Calculated properties

intermetallic CoZn₂Al₄ (Cmcm, #63) / PBE / net moment 0.00 μB per atom
rutile titania (P4₂/mnm, #136), (001) plane strained biaxially by +2.25% / GW (G₀W₀@PBE) / calculated smallest direct gap 3.099 eV [measured: unstrained TiO2 (rutile, P42/mnm): smallest direct gap 3.2 eV]
Pd2Pt2GeSi3 (Pm), on the lattice of Pd2Ni2GeSi3 / vdW-DF-cx / density of states within about 0.2 eV of the Fermi level 0.265 states/eV per atom
hafnium zirconium nitride HfZrN₂ (C2/m, #12) / SevenNet-l3i5 (machine-learned potential) / energy of formation -1.72 eV per atom
praseodymium tin germanide Pr₂SnGe₂ (P4/mbm, #127) / PET-OMat-S (machine-learned potential) / volume 25.9 Å³ per atom
tantalum niobium carbide TaNb₂C₃ (Immm, #71) / LDA / energy of formation -0.65 eV per atom
Mg4Ga2O7 (P63/mmc), at 16 GPa / PBEsol / mean electron mass 0.33 electron masses
AuSbTe₂ (P3m1, #156) / LAK / density of states within about 0.2 eV of the Fermi level 0.298 states/eV per atom
titanium zirconium oxide TiZrO₄ (I4̄m2, #119), cell parameters taken from HfZrO₄ / PBEsol / calculated band gap 2.08 eV [measured: unstrained TiZrO4 (alloy, Pbcn): band gap 3.65 eV (diffuse reflectance at room temperature)]
beta-MoSi2 (P6222), +2.4% biaxial strain in the (0001) plane / WC (remark: doubtful: the gap is so narrow that the bands may be crossed or inverted) / calculated band gap 0.05 eV
beryllium magnesium mercury sulfide BeMg₃Hg₃S₇ (R3m, #160), (0001) plane strained biaxially by +1.5% / LDA / strain normal to the (0001) plane -1.313 %
FeNiB2 (Imma) / PBE / net moment 0.19 μB per atom
tungsten molybdenum selenide WMoSe₄ (P6̄m2, #187), (0001) plane strained biaxially by +2% / rev-vdW-DF2 / calculated smallest direct gap 1.103 eV [measured: unstrained WMoSe4 (alloy, P63/mmc): smallest direct gap 1.6 eV (80 K, reflectance)]
zinc gallium aluminum oxide ZnGaAlO₄ (Imma, #74), (001) plane strained biaxially by +1.2% / PBE+D3(BJ) (remark: doubtful) / hole mass (harmonic mean over directions) 1.535 m_e
1T-tin(IV) selenide (P3̄m1, #164) / rev-vdW-DF2 / elastic constant C33 28.04 GPa / elastic constant C44 9.69 GPa
bcc elemental tin / PBEsol / density 7.538 g/cm³ / mean distance to the nearest neighbour 3.239 Å / lattice constant a 3.740 Å / mean distance from the Sn site to its 8 nearest neighbours 3.239 Å [measured: Sn (white tin, I41/amd): density 7.3 g/cm³ (293 K)]
CsCl-type MgAu, at 4 gigapascals / LAK / volume 17.4 Å³ per atom [measured: MgAu (Pm-3m) at ambient pressure: volume 17.48 Å³/atom (diffraction)]
rubidium magnesium trifluoride (RbMgF₃) (Pm3̄m, #221), cell parameters taken from CsMgF₃ / PBEsol (remark: without LO-TO splitting) / top optical phonon 315 cm⁻¹
CoPdGe2 (P21) / PET-OMat-S (machine-learned potential) / lowest optical phonon at the zone centre (negative if imaginary) 75.55 cm⁻¹
intermetallic NbAlBi (Cc, #9) / PET-OMat-S (machine-learned potential) / shear modulus (Hill average) 39.61 GPa / Young's modulus (Hill average) 103.0 GPa / Poisson's ratio (Hill average) 0.300 / longitudinal speed of sound in a polycrystal 4.107 km/s / transverse speed of sound in a polycrystal 2.196 km/s / elastic Debye temperature 260.0 K
Ag2TaNbO6 (Amm2) / revPBE / shear modulus (Hill average) 10.76 GPa / Young's modulus (Hill average) 30.33 GPa
zincblende gallium(III) nitride, at 3 gigapascals / MS2 / mean electron mass 0.14 electron masses [measured: GaN (zincblende, F-43m) at ambient pressure: electron mass 0.15 m_e (band edge)]
zirconium platinum selenide ZrPtSe₄ (P3̄m1, #164), -3% strain applied along the [112̄0] axis / PBE+D3(BJ) / density of states within about 0.2 eV of the Fermi level 0.178 states/eV per atom / energy relative to the unstrained cell 7.443 meV/atom / uniaxial stress, positive in tension -3.566 GPa
trigonal iridium ditelluride, (112̄0) plane strained biaxially by -1.5% / r2SCAN+D3(BJ) / lattice constant a 3.906 Å / lattice constant c 5.328 Å / density 10.41 g/cm³ / mean distance to the nearest neighbour 2.646 Å / shortest distance from Te to its first shell of neighbours 2.646 Å / longest distance from Te to its first shell of neighbours 2.650 Å [measured: unstrained IrTe2 (CdI2 type, P-3m1): a = 3.93 Å; unstrained IrTe2 (P-3m1): density 10.3 g/cm³ (X-ray density)]
SrSiSb2 (P3m1) / PBEsol / density of states within about 0.2 eV of the Fermi level 0.888 states/eV per atom / mean Fermi velocity 2.646 10⁵ m/s
rubidium sodium bismuth chloride Rb₂NaBiCl₆ (P4/mmm, #123), (001) plane strained biaxially by -1% / PBE / strain normal to the (001) plane 0.583 %
barium palladium oxide Ba₂PdO₃ (Immm, #71), (001) plane strained biaxially by +1.5% / r2SCAN / volume 17.9 Å³ per atom [measured: unstrained Ba2PdO3 (Immm): volume 17.39 Å³/atom (diffraction)]
potassium palladium carbide K₂PdC₂ (P3̄m1, #164) / PBEsol / volume 23.4 Å³ per atom
lithium magnesium antimonide LiMgSb (P4/nmm, #129) / optB88-vdW / calculated band gap 0.00 eV
MgHgH₃F (Amm2, #38) / PBEsol (remark: without LO-TO splitting) / top optical phonon 1458 cm⁻¹
barium zirconium titanium oxide Ba₂ZrTiO₆ (P4/mmm, #123), ε = +2% along [001], all other strain components zero / r2SCAN / mean distance to the nearest neighbour 2.200 Å / shortest distance from Ba to its first shell of neighbours 2.892 Å / longest distance from Ba to its first shell of neighbours 2.935 Å
Ga₃AsSb₂ (I4̄m2, #119), +2.4% strain applied along the [001] axis / PBE (remark: without LO-TO splitting) / top optical phonon 231 cm⁻¹